DFT results

crystal	symmetry	system	functional	calculated max. energy gap near EF [eV]	calculated E_gap (HOMO-LUMO) [eV]	expt.
LaYAl2O6	R32	-	HSE06@PBE	6.678	6.678	-
monoclinic Al2In3PAs4	Cm, no. 8	neutral antisite P on the As sublattice (next to 1 Al and 3 In), calculated in a cell of 30 atoms	HSE06@PBE	1.202	1.202	-
YTaO4	P21	-	HSE06@PBE	5.066	5.066	YTaO4 (P2/c): optical gap 5.1 eV (at an unstated temperature, from absorption and luminescence, on a powder)
monoclinic Cd6S5Se	Cm, no. 8	As at the S position (site 5 of 5), with 10% arsenic	SCAN	0.992	0.000	-